Computed values

NiAgAl2 [Fm-3m] | GAM | V/N 14.3 Å3/atom
ordered LaAs0.5Sb0.375P0.125 [I4/mmm] | r²SCAN | V/N 31.6 Å3/atom
K4HgP2 [R-3m] | PBEsol | V/N 34.6 Å3/atom [experimental value: volume 35.78 Å³/atom (diffraction)]
Fe3Ga2SiGe3 [Cmcm] | PBEsol | V/N 13.1 Å3/atom